* KLaZr2O6 [I-42m], at 1.5 gigapascals: DFT-PBE volume 14.0 Å³/atom
* HfGeO4 [P-4m2], at 3 gigapascals: revTPSS volume 10.3 Å³/atom [expt.: HfGeO4 (I41/a) at ambient pressure: volume 10.34 Å³/atom (diffraction)]
* PbHgTe2 [R-3m], at 1 gigapascals: optB88-vdW volume 32.3 Å³/atom
* TiTaSi4 [F222], at 8 gigapascals: DFT-PBE volume 13.8 Å³/atom